DFT results

B$_{2}$AsSb [R3m], fixed B$_{2}$PSb cell | PBEsol (remark: without LO-TO splitting) | maximum zone-center phonon frequency (no LO-TO splitting): 740 cm⁻¹
BaCdAl [I4/mmm] | PBEsol | bulk modulus: 25 GPa
Ga$_{4}$AsPSb$_{2}$ [I-4] | SCAN+rVV10 | cell volume per atom: 25 A^3/atom
rock-salt SnSe | PBEsol | cell volume per atom: 26 A^3/atom; vs observed: volume 27.27 Å³/atom (diffraction)
wurtzite ZnTe [P63mc], +3.38% shear strain between [0001] and [1-100] | DD-RSH-CAM | calculated E$_{gap}$: 2.4 eV; vs observed: ZnTe (P63mc): band gap 2.3 eV (nanostructure, micro-photoluminescence of single nanowires at room temperature)
LaAuIn$_{2}$Si [Imm2] | MACE-MPA-0 (machine-learned potential) (remark: doubtful: it relaxed to a cell whose proportions differ from the given one's by over 8%) | ΔH$_{f}$: -0.4 eV/atom
Hf2Mo [Cmcm], -1% uniaxial strain along [010] | WC | calculated E$_{gap}$: 0.0 eV
In3AlAs2Sb2 [Cmm2], +1% uniaxial strain along [010] | HSE06 | lattice parameter along the a axis: 8.772 angstrom | b lattice parameter: 8.909 angstrom | lattice parameter c: 6.196 angstrom | density: 5.245 g/cm3 | mean distance to the closest neighbouring atom: 2.618 angstrom | min. As–1NN distance: 2.518 angstrom